{"formula": "PbHgS2", "sg": "P3m1", "xc": "GGA-PBEsol", "theoretical band gap [eV]": 0.00}
{"formula": "Co4Pd3Ni", "sg": "Amm2", "xc": "GGA-PBEsol", "formation energy [eV/atom]": 0.07}
{"formula": "orthorhombic tridymite (silicon(IV) oxide)", "sg": "C222_1", "case": "+1.2% uniaxial strain along [100]", "xc": "GGA-PBE", "remark": "without LO-TO splitting", "highest zone-center phonon frequency [cm-1]": 1221, "measured": "unstrained SiO2 (rutile (stishovite), P42/mnm): highest zone-centre phonon = 967 cm⁻¹ (Raman scattering)"}
{"formula": "Ti2CSi", "sg": "R-3m", "case": "+1.5% biaxial strain in the (10-10) plane, other dimensions held", "xc": "GGA-PBEsol", "mean distance to the nearest neighbour [Å]": 2.259, "shortest distance from C to its first shell of neighbours [Å]": 2.104, "longest distance from C to its first shell of neighbours [Å]": 2.116}
{"formula": "RbLiTa2O6", "sg": "R32", "case": "at 5 GPa", "xc": "PBE0@PBE", "theoretical smallest direct gap [eV]": 4.952}
{"formula": "SnSi5", "sg": "P3m1", "case": "+1% biaxial strain in the (0001) plane", "xc": "PBE0", "theoretical smallest direct gap [eV]": 1.597}
{"formula": "CrPbSTe", "sg": "R3m", "xc": "MACE-MPA-0 (machine-learned potential)", "remark": "not the ground state; doubtful: it relaxed to a cell whose proportions differ from the given one's by over 8%", "volume [Å³/atom]": 24.0}
{"formula": "CdZnSi2O6", "sg": "R3", "case": "+3% uniaxial strain along [1-100]", "xc": "GGA-PBEsol", "energy relative to the unstrained cell [meV/atom]": 7.708, "uniaxial stress, positive in tension [GPa]": 8.426}
{"formula": "SiSb2", "sg": "Pa-3", "xc": "GGA-PBEsol", "volume [Å³/atom]": 24.3}
{"formula": "BaSrHf2O6", "sg": "Cmmm", "xc": "PBE+U", "remark": "doubtful", "hole mass (harmonic mean over directions) [m_e]": 1.245}
{"formula": "zinc-blende aluminium arsenide", "sg": "F-43m", "case": "at 6 GPa", "xc": "GGA-PBE", "volume [Å³/atom]": 21.8, "measured": "AlAs (F-43m) at ambient pressure: volume = 22.67 Å³/atom (diffraction)"}
{"formula": "AlB3N4", "sg": "Imm2", "case": "at 1.5 GPa", "xc": "PBE+D3(BJ)", "lattice constant a [Å]": 2.635, "lattice constant b [Å]": 12.21, "lattice constant c [Å]": 4.702, "density [g/cm³]": 2.534, "mean distance to the nearest neighbour [Å]": 1.498, "shortest distance from Al to its first shell of neighbours [Å]": 1.659}
{"formula": "Ga3AlO6", "sg": "R3", "case": "-0.8% biaxial strain in the (0001) plane", "xc": "RPBE", "theoretical band gap [eV]": 3.70, "measured": "Al0.5Ga1.5O3 (alloy, monoclinic beta, C2/m): band gap = 5.15 eV (film, XPS energy loss onset)"}
{"formula": "PbHg2ZnTe4", "sg": "Amm2", "xc": "GGA-PBE", "remark": "doubtful: it includes the strain energy of another functional's geometry", "formation energy [eV/atom]": -0.19}
{"formula": "W3MoSe8", "sg": "P-6m2", "case": "+1% biaxial strain in the (0001) plane", "xc": "GFN1-xTB (tight binding)", "volume [Å³/atom]": 19.4}
{"formula": "WSSe", "sg": "P-3m1", "case": "+1.5% uniaxial strain along [11-20]", "xc": "optB88-vdW", "volume [Å³/atom]": 20.0}